First-principles data

IrTeBr (C2/m) by HSE → calculated band gap Eg 1.69 eV
Ca8Mg8Ti3Si5O32 (Pm) by r2SCANh → calculated band gap Eg 6.13 eV
tetragonal CrGeO₄ (I4₁md) by r2SCAN+U → calculated band gap Eg 0.00 eV
triclinic Pr₁₀Si₆O₂₀(CN₂)N₄ (P1̄) by HSE (remark: 4f levels left out) → calculated band gap Eg 4.94 eV
triclinic AlSiO₂(PO₄) (P1) by r²SCAN → calculated band gap Eg 6.16 eV
rhombohedral Rb₂Zn₂W₃O₁₂ (R3) by r²SCAN → calculated band gap Eg 4.57 eV
orthorhombic NaCuHfSe₃ (Pnma) by HSE → calculated band gap Eg 1.11 eV; vs measured: NaCuHfSe3 (P21/m): band gap 1.3 eV (powder, diffuse reflectance)
hexagonal FeO (P6̄2m) by r2SCAN+U → calculated band gap Eg 1.74 eV